Calculated properties

When LiNaO2 (P4/mmm) is calculated with r2SCAN, the density of states within about 0.2 eV of the Fermi level is 1.995 states/eV per atom and the mean Fermi velocity is 1.190 10⁵ m/s.
When RuRh3Co2 (C2/m) (+1.2% biaxial strain in the (001) plane) is calculated with SevenNet-l3i5 (machine-learned potential), the volume is 13 Å³/atom.
When monoclinic NbVW$_{2}$ (#10) ([010] axis strained uniaxially by -2.4%) is calculated with SevenNet-l3i5 (machine-learned potential), the volume is 16 Å³/atom.
We ran TPSS on tetragonal La$_{2}$FeAlO$_{6}$ (#123) (remark: doubtful) and found that its net moment is 0.2 μB/atom.
When rhombohedral Cr$_{3}$PO$_{7}$ (#160) is calculated with PET-OMat-S (machine-learned potential), the shear modulus (Hill average) is 33.53 GPa, the Young's modulus (Hill average) is 93.33 GPa, the elastic constant C11 is 168.3 GPa, the elastic constant C12 is 122.4 GPa, the elastic constant C13 is 119.6 GPa and the elastic constant C33 is 251.5 GPa.
When monoclinic In$_{2}$SbBi (#11) (ε$_{biax}$ = +0.8% in the (001) plane) is calculated with PET-OMAD-S (machine-learned potential), the volume is 29 Å³/atom.
We ran PET-OMAD-S (machine-learned potential) on tetragonal copper(II) sulfide (#131) and found that its volume is 17 Å³/atom. In the lab, CuS (P63/mmc) shows a volume of 16.96 Å³/atom (295 K, diffraction).
When trigonal NbWSe$_{3}$Te (#156) is calculated with LDA, the energy of formation is -0.6 eV/atom.
We ran PW91 on ordered In0.25Ga0.25Al0.5Sb0.25As0.75 (Amm2, no. 38) and found that its mean electron mass is 0.06 m_e.
We ran PBE on tetragonal Al$_{4}$SbAs$_{2}$P (#111) and found that its hole mass (harmonic mean over directions) is 0.220 m_e, its shear modulus (Hill average) is 37.86 GPa, its Young's modulus (Hill average) is 95.10 GPa, its elastic constant C11 is 100.0 GPa and its elastic constant C12 is 47.27 GPa.
When trigonal SrInAl$_{2}$As (#156) is calculated with MACE-MPA-0 (machine-learned potential), the elastic constant C11 is 42.66 GPa, the elastic constant C12 is 28.26 GPa, the elastic constant C13 is 27.82 GPa, the elastic constant C33 is 45.89 GPa and the elastic constant C44 is 0.40 GPa.
When rhombohedral Ga$_{2}$TeSe (#160) (ε$_{biax}$ = -1.5% in the (0001) plane) is calculated with r2SCAN+rVV10, the energy relative to the unstrained cell is 4.197 meV/atom and the mean in-plane stress, positive in tension is -1.681 GPa.
We ran SCAN on hexagonal Li$_{6}$CSe (#187) and found that its density of states within about 0.2 eV of the Fermi level is 0.083 states/eV per atom.
We ran RPBE on hexagonal Ga$_{2}$ScBN$_{4}$ (#187) and found that its computed band gap is 0.0 eV.
When tetragonal ZnTiFeO$_{4}$ (#91) is calculated with PBE+U, the lattice constant a is 6.185 Å and the lattice constant c is 8.386 Å.
When trigonal germanium nitride (#159) (biaxially strained by +2% in the (0001) plane, cell otherwise fixed) is calculated with HSE06@PBE, the computed band gap is 3.1 eV.